- AgI (Fm-3m): GW (G0W0@PBE) calculated smallest direct gap 3.589 eV [experiment: AgI (wurtzite, P63mc): band gap = 2.8 eV (300 K)]
- Ti-V-Pt-Al compound Ti$_2$VPtAl$_4$ (Pmmm, #47), pressure: 4 GPa: DFT (PBE) density of states within about 0.2 eV of the Fermi level 0.679 states/eV per atom, spin polarisation near the Fermi level 43.47 %, largest spin moment on one atom 0.943 μB
- CrSBr (Pmmn): DFT-LDA largest spin moment on one atom 2.670 μB [experiment: ordered moment = 3.09 μB (for Cr, at 1.8 K, by neutron diffraction, on a powder)]
- HoCoNiSb2 (P4/nmm): DFT (PBE) formation energy -0.47 eV/atom
- AuAlTeSe (P4/nmm, #129), under biaxial strain of -1% in the (001) plane: rev-vdW-DF2 volume 23.3 Å³/atom
- TaSTe (R3m, #160): r2SCAN+rVV10 (remark: doubtful: it includes the strain energy of another functional's geometry) formation energy -0.79 eV/atom
- Au-Zn compound Au$_2$Zn (Fd$\bar{3}$m, #227), constrained to the Au$_2$Pb lattice: DFT (PBE) density of states within about 0.2 eV of the Fermi level 0.300 states/eV per atom
- Cs$_2$HF (R$\bar{3}$m, #166), -1.2% [0001] uniaxial strain: PET-OMAD-S+D3(BJ) (machine-learned potential) (remark: without LO-TO splitting) highest zone-center phonon 676 cm-1
- YLuSi$_2$O$_7$ (C2, #5), +0.8% [001] uniaxial strain: DFT (PBEsol) electron effective mass 0.48 m_e
- AlGa$_2$N$_3$ (aluminum gallium nitride) (Cmc2$_1$, #36), +3.6% axial strain along [010] at fixed cross-section: PET-OMat-S+D3(BJ) (machine-learned potential) energy relative to the unstrained cell 15.15 meV/atom, uniaxial stress, positive in tension 11.86 GPa
- GaBP$_2$ (R3m, #160), under biaxial strain of -2% in the (0001) plane: DFT (PBE) calculated band gap 0.17 eV
- Ge$_5$C (P$\bar{6}$2m, #189), under biaxial strain of -1% in the (0001) plane: DFT (PBE) lattice constant a 6.524 Å, lattice constant c 6.148 Å, density 5.497 g/cm³, mean distance to the nearest neighbour 2.109 Å, shortest distance from Ge to its first shell of neighbours 2.060 Å, longest distance from Ge to its first shell of neighbours 2.467 Å